Mg₃BN₃ (P4/mmm, no. 123), +1% equibiaxial strain in (001) by HSE06 -> mean atomic volume 10.8 Å3/atom [measured: unstrained Mg3BN3 (P63/mmc): volume 12.46 Å³/atom (diffraction)]
NiPtRhFe (Pmmm, no. 47) by r²SCAN -> mean atomic volume 13.2 Å3/atom
HgCdCu₄Cl₈ (Amm2, no. 38) by r²SCAN -> mean atomic volume 23.6 Å3/atom
Cu₄Pd₅ (I4/mmm, no. 139), -2% equibiaxial strain in (100) by EAM (force field) -> mean atomic volume 13.4 Å3/atom